DFT-r2SCAN predicts that Cu3Pd5 (space group No. 123) (applied [100]–[001] shear of +0.75%) has a D(E) averaged from about 0.2 eV below to about 0.2 eV above E_F of 0.947 states/eV per atom, a ΔE vs. the undeformed cell of 0.220 meV per atom and a τ_shear of 0.681 GPa.
TASK gives Cu2InYTe4 (space group No. 10) a threshold energy for strong absorption (10 per micrometer) of 1.812 eV, a R at 589 nm of 33.76 %, a RI at 589 nm of 3.563, an absorption index k at 589 nm of 0.834, a RI at 193 nm of 1.873 and an absorption index k at 193 nm of 2.057.
r2SCAN+D3(BJ) gives SnP2O6F2 (space group No. 147) a lattice constant a of 5.028 Å, a c-axis lattice parameter of 6.604 Å, a density of 3.613 g/cm^3 and a mean NN distance of 1.563 Å.
DFT (LDA) predicts that ZnLi2SiS4 (space group No. 82) (remark: doubtful: it includes the strain energy of another functional's geometry) has a formation enthalpy of -1.1 eV atom⁻¹.
DFT-PBEsol gives FeMnCo2Pd8 (space group P-31m) a D(E) averaged from about 0.4 eV below to about 0.4 eV above E_F of 1.031 states/eV per atom, a spin polarisation of the electronic states near the Fermi level of -40.43 % and a largest local magnetic moment (spin contribution) of 3.611 Bohr magnetons.
DFT-PBEsol gives Rh2B3 (space group No. 194) a second-order elastic constant C33 of 592.6 GPa, a second-order elastic constant C44 of 132.8 GPa, a VRH Poisson's ratio of 0.353, a longitudinal sound velocity v_l (polycrystalline) of 6.950 km s⁻¹, a transverse elastic wave velocity in the polycrystal of 3.317 km s⁻¹ and a Debye characteristic temperature from elastic data of 522.6 K.
Experiment gives SnSe2 (P-3m1) a formation enthalpy of -124.7 kJ/mol (298 K). DFT-HSE06 gives SnSe2 (space group No. 205) (remark: doubtful: it includes the strain energy of another functional's geometry) a formation enthalpy of -0.2 eV atom⁻¹.
mBEEF predicts that C2H6Br5SeTa (space group No. 36) ((100) plane strained biaxially by +1.6%) has a hole effective mass (harmonic mean over directions) of 3.272 mₑ.
rev-vdW-DF2 gives H2InCl5 (space group P1) (on the lattice of H2GaCl5) a hole effective mass (harmonic mean over directions) of 1.474 mₑ.
OFR2 gives PbIn4Au2 (space group No. 107) (remark: doubtful: it includes the strain energy of another functional's geometry) a formation enthalpy of -0.1 eV atom⁻¹.
MACE-MPA-0 (machine-learned potential) predicts that Cu2ZnO3 (space group No. 65) (remark: without LO-TO splitting) has a highest Γ-point phonon frequency of 606 cm⁻¹.
MVS predicts that Cu4Ru2NbTa (space group No. 25) (+2% axial strain in the [001] direction) has a D(E) averaged from about 0.2 eV below to about 0.2 eV above E_F of 0.666 states/eV per atom.
DFT-HSE06 predicts that SnMg2SiN4 (space group No. 121) (uniaxial ε_[001] = +1%, ε_⊥ = 0) has a mean NN distance of 1.883 Å, a shortest N nearest-neighbour distance of 1.767 Å and a first-shell N bond distance (max.) of 1.767 Å.
In the lab, Y2Ge2O7 (P43212) shows a volume of 13.02 Å³/atom (diffraction). r2SCAN+D3(BJ)-ATM gives Y2Ge2O7 (space group P43212) an atomic volume of 13 Å3/atom.
DFT-PBEsol predicts that RhZnSi2 (space group No. 129) has a formation enthalpy of -0.4 eV atom⁻¹.
PET-OMAD-S (machine-learned potential) gives Sr2SnPtO6 (space group Fm-3m) (remark: without LO-TO splitting) a highest Γ-point phonon frequency of 830 cm⁻¹.
PET-OMat-S (machine-learned potential) gives Ba2Mn2O5 (space group P4/mmm) (remark: not the ground state) an atomic volume of 15 Å3/atom.
DD-RSH-CAM predicts that CoSCl (space group C2/m) has a computed band-gap energy of 3.0 eV.
DFT-r2SCAN predicts that ZnCd3Te2Se2 (space group No. 8) (P1 ordering, 50% unlike pairs) (remark: doubtful: it includes the strain energy of another functional's geometry) has an energy relative to the C2 ordering of 2.317 meV per atom.
DFT (LDA) gives SnZn4Sr (space group No. 216) a D(E) averaged from about 0.2 eV below to about 0.2 eV above E_F of 0.451 states/eV per atom.
PBEsol+DMFT predicts that Ni2O3 (space group Cmcm) has a long-time d-shell moment in the paramagnet (maximum over sites) of 1.852 Bohr magnetons and a maximum short-time (τ = 0) d-shell moment of 1.910 Bohr magnetons.
r2SCAN0 predicts that SbAs3Te6 (space group P21/m) (+1.2% biaxial strain in the (001) plane) has a computed lowest direct bandgap of 1.561 eV.
MACE-MPA-0 (machine-learned potential) gives Bi2Sn3As6 (space group R3m) (remark: without LO-TO splitting) a highest Γ-point phonon frequency of 164 cm⁻¹.
DFT-r2SCAN predicts that BiCuRb2Cs3Sb (space group No. 160) (remark: doubtful) has a hole effective mass (harmonic mean over directions) of 1.165 mₑ.